First-principles data

Task: estimate the PBEsol result for LiCuSc2Se4 [I-42m] ([100]–[001] shear strain: +5.4%).
Answer: calculated smallest valence-to-conduction band gap at the same k-point 1.556 eV

Q: What does AM05 give for Ba2YS3 [P-3m1]?
A: The formation energy per atom is -2.2 eV atom⁻¹.

Q: What does r2SCAN give for ScTiZr6Cu4 [I4mm] (+2.4% biaxial strain in the (001) plane)?
A: The mean atomic volume is 19 Å^3/atom.

Q: What does rev-vdW-DF2 give for Ta2NbSe6H3 [Cm]?
A: The hole effective mass (harmonic mean over directions) is 1.185 m0 and the enthalpy of mixing ΔH_mix from the R3m end members TaSe2H and NbSe2H is -0.673 meV atom⁻¹.

Q: What does HSE12s give for In3AlPSb3 [Amm2]?
A: The calculated bandgap is 0.4 eV.

Q: What does SevenNet-0 (machine-learned potential) give for In3GaN2As2 [Cm]?
A: The formation energy per atom is 0.0 eV atom⁻¹.

Q: What does mBJ give for PbBiO2F [P21/m] (uniaxial strain ∥ [001]: +0.75%)?
A: The calculated smallest valence-to-conduction band gap at the same k-point is 3.292 eV.

Q: What does WC give for Zr4AlC2As [P-6m2] (same cell size and shape as Zr4SnC2As)?
A: The density of electronic states g(E) within roughly 0.2 eV on either side of the Fermi level is 0.491 states/eV per atom.

Task: estimate the HSE06 result for Ti4Ru3Al [Pmmm] (remark: doubtful: it includes the strain energy of another functional's geometry).
Answer: formation energy per atom -0.8 eV atom⁻¹

Task: estimate the optPBE-vdW result for C54 titanium disilicide [Fddd].
Answer: mean atomic volume 14 Å^3/atom
Experiment gives it a volume of 14.14 Å³/atom (diffraction).

Task: estimate the r2SCAN result for Nb3Mn2Pd [P4/mmm] (remark: doubtful; without LO-TO splitting).
Answer: highest Γ-point phonon frequency 287 cm-1

Task: estimate the revTPSS result for Nb2Ti2CN3 [P2/m] (on the lattice of Nb2Mo2CN3).
Answer: density of electronic states g(E) within roughly 0.2 eV on either side of the Fermi level 0.486 states/eV per atom

Q: What does PBEsol+DMFT give for HfNb5C3N3 [P3m1]?
A: The largest long-lived d-shell local moment in the paramagnetic state is 0.097 μB, the largest unscreened (instantaneous) d-shell local moment is 1.654 μB and the quasiparticle mass enhancement is 1.063.

Task: estimate the PBEsol result for Sc4ZrCu [P4/mmm].
Answer: electrical resistivity at 300 K 79 μΩ·cm

Q: What does PET-OMat-S (machine-learned potential) give for Zr3PtCu2Zn3 [P-62m] (remark: doubtful: it relaxed to a cell whose proportions differ from the given one's by over 8%)?
A: The lowest zone-center optical phonon frequency (negative if imaginary) is 100.9 cm-1.

Task: estimate the r2SCAN result for Ag2AlGaS4 [I-4].
Answer: mean atomic volume 21 Å^3/atom